DFT results

Task: estimate the HSE result for Ba2Y2O5 (space group P4/mmm, tetragonal).
Answer: theoretical lowest direct bandgap 3.562 eV

Q: What does SOGGA11-X give for Ca2PbCl6 (space group P-31m, trigonal)?
A: The theoretical lowest direct bandgap is 6.667 eV.

Task: estimate the GGA-PBEsol result for tantalum(V) oxide (space group Pbam, orthorhombic) (+2% uniaxial strain along [100], other dimensions held).
Answer: theoretical lowest direct bandgap 2.954 eV
Measurements on unstrained Ta2O5 (Amm2) find a band gap of 4.0 eV (powder, diffuse reflectance).

Q: What does BEEF-vdW give for MgTiGe2O7 (space group C2, monoclinic)?
A: The theoretical lowest direct bandgap is 3.562 eV.

Q: What does evGW0@r2SCAN give for ordered Si0.5Sn0.5 (space group F-43m, cubic) (+1.5% biaxial strain in the (111) plane, other dimensions held)?
A: The theoretical lowest direct bandgap is 1.093 eV.

Q: What does HSE give for Ca2CdO3 (space group P-3m1, trigonal)?
A: The theoretical lowest direct bandgap is 4.144 eV and the hole eff. mass (directional harmonic avg.) is 0.811 m_0.

Q: What does ωB97X give for LuHI2 (space group P63/mmc) (-0.8% uniaxial strain along [11-20])?
A: The theoretical lowest direct bandgap is 8.578 eV.

Q: What does B3PW91 give for SnPtO4 (space group I4_1md, tetragonal)?
A: The theoretical lowest direct bandgap is 2.905 eV.

Q: What does HSE06+D3 give for tantalum oxide tribromide (space group Aem2, orthorhombic)?
A: The theoretical lowest direct bandgap is 3.571 eV and the hole eff. mass (directional harmonic avg.) is 3.013 m_0.

Q: What does SCC-DFTB+LJ (tight binding) give for C24H16S2 (space group P2_1/c, monoclinic) (at 1 GPa)?
A: The theoretical lowest direct bandgap is 2.034 eV.

Task: estimate the B1WC result for silver tetracyanoborate (space group P-43m, cubic).
Answer: theoretical lowest direct bandgap 5.920 eV

Q: What does rVV10 give for aluminium nitride (space group Fmm2, orthorhombic)?
A: The theoretical lowest direct bandgap is 2.013 eV.
In the lab, AlN (F-43m) shows a smallest direct gap of 5.93 eV (film, spectroscopic ellipsometry).

Q: What does WC give for CsSr2BiO5 (space group Immm, orthorhombic)?
A: The theoretical lowest direct bandgap is 1.473 eV.

Q: What does GGA-PBEsol give for wurtzite MgSe (space group P63mc) (-2.25% uniaxial strain along [11-20])?
A: The theoretical lowest direct bandgap is 2.541 eV.
Experiment gives unstrained MgSe (zinc blende, F-43m) a band gap of 4.05 eV (300 K).

Q: What does MGGAC give for LaTaN2O (space group Fmmm, orthorhombic)?
A: The theoretical lowest direct bandgap is 1.262 eV.
When LaTaN2O (alloy, Imma) is measured, the band gap is 2.0 eV (optical measurement).

Task: estimate the optB88-vdW result for C6H18BGaO (space group P21/c) (at 0.5 GPa).
Answer: theoretical lowest direct bandgap 5.667 eV